{"compound": "InAl3P2Sb2", "space_group": "R3m", "system": "+1.5% biaxial strain in the (0001) plane, other dimensions held", "method": "DFT-r2SCAN", "energy relative to the unstrained cell [meV/atom]": 5.572, "mean in-plane stress, positive in tension [GPa]": 2.204}
{"compound": "Mo-Cu-Ag compound Mo6CuAg", "space_group": "Pm-3, No. 200", "method": "DFT-PBEsol", "remark": "without LO-TO splitting", "highest zone-center phonon frequency [cm⁻¹]": 251}
{"compound": "Al4NPAs2", "space_group": "I-4, No. 82", "method": "DFT-HSE06", "calculated band gap [eV]": 1.62}
{"compound": "SrCa2P2", "space_group": "P-3m1", "method": "PET-OMAD-S+D3(BJ) (machine-learned potential)", "volume [Å³ per atom]": 26.3}
{"compound": "zirconium nitride Zr4N3", "space_group": "Cmmm, No. 65", "method": "PET-OMAD-S (machine-learned potential)", "volume [Å³ per atom]": 13.5}
{"compound": "Ge4S7Te", "space_group": "R3m", "method": "DFT-PBEsol", "formation energy [eV per atom]": -0.20}
{"compound": "Zr2PdSi2", "space_group": "Immm", "method": "r2SCAN+SOC", "volume [Å³ per atom]": 17.0}
{"compound": "strontium magnesium titanium nitride SrMgTi2N4", "space_group": "P4mm, No. 99", "method": "DFT-r2SCAN", "volume [Å³ per atom]": 13.5}
{"compound": "Ni3Fe3SbAs2", "space_group": "P-62m, No. 189", "method": "DFT-PBEsol", "remark": "not the ground state", "density of states within about 0.4 eV of the Fermi level [states/eV per atom]": 0.870, "spin polarisation near the Fermi level [%]": -47.96, "shear modulus (Hill average) [GPa]": 35.07, "Young's modulus (Hill average) [GPa]": 97.71, "elastic constant C11 [GPa]": 220.6, "elastic constant C12 [GPa]": 130.2}
{"compound": "AlBN2", "space_group": "P3m1, No. 156", "system": "at 2.5 GPa", "method": "DFT-PBEsol", "volume [Å³ per atom]": 8.1}
{"compound": "MgAs2O6", "space_group": "P-31m, No. 162", "method": "DFT (LDA)", "formation energy [eV per atom]": -1.84}
{"compound": "Ac2SrS2H4", "space_group": "I4/mmm, No. 139", "method": "SOGGA", "mean electron effective mass [electron masses]": 0.75}
{"compound": "Li2TlSbBr6", "space_group": "R-3", "method": "DFT-PBEsol", "elastic Debye temperature [K]": 141.7}
{"compound": "TaLaN2S", "space_group": "P4mm, No. 99", "method": "DFT-HSE06", "calculated smallest direct gap [eV]": 1.615}
{"compound": "Co3IrPt8", "space_group": "C2/m", "method": "DFT-r2SCAN", "net magnetic moment [μB per atom]": 0.78}
{"compound": "HgBiP", "space_group": "P3m1", "system": "on the lattice of HgSbP", "method": "vdW-DF3-opt2", "density of states within about 0.2 eV of the Fermi level [states/eV per atom]": 0.329, "mean Fermi velocity [10⁵ m/s]": 9.163}
{"compound": "4H-zinc sulfide", "system": "+1% uniaxial strain along [11-20]", "method": "DFT-PBEsol", "volume [Å³ per atom]": 19.3, "measured": "unstrained ZnS (4-layer polytype, P63mc): volume = 19.81 Å³/atom (diffraction)"}
{"compound": "Sc-Nb-Mn compound ScNb2Mn3", "space_group": "P4/mmm, No. 123", "system": "at 8 GPa", "method": "HSE12s", "remark": "doubtful: the cells may be in different spin or electronic states, so their differences needn't come from the stated change", "volume [Å³ per atom]": 17.8}
{"compound": "ordered Mg0.5Cd0.5O", "space_group": "R3m, No. 160", "system": "at 8 GPa", "method": "DFT-r2SCAN", "remark": "doubtful", "static dielectric constant": 7.1}
{"compound": "ordered Ba0.5Sr0.5Ag2", "space_group": "Immm, No. 71", "method": "DFT-HSE06", "volume [Å³ per atom]": 29.2}
{"compound": "PtNO2F6", "space_group": "Cmmm, No. 65", "system": "at 1.5 GPa", "method": "rVV10", "lowest optical phonon at the zone centre (negative if imaginary) [cm⁻¹]": -34.12}
{"compound": "lead titanium oxide PbTi2O5", "space_group": "Pmmn, No. 59", "system": "at 4.5 GPa", "method": "DFT-r2SCAN", "volume [Å³ per atom]": 11.8}
{"compound": "InP2O4Br", "space_group": "P4/mmm, No. 123", "method": "r2SCAN+D4", "density of states within about 0.2 eV of the Fermi level [states/eV per atom]": 0.110}
{"compound": "HfZr2TiO8", "space_group": "Pm", "system": "+1% biaxial strain in the (001) plane", "method": "DFT-r2SCAN", "lattice constant a [Å]": 6.421, "lattice constant b [Å]": 3.998, "lattice constant c [Å]": 9.338, "density [g/cm³]": 3.718, "mean distance to the nearest neighbour [Å]": 1.940, "shortest distance from O to its first shell of neighbours [Å]": 1.802}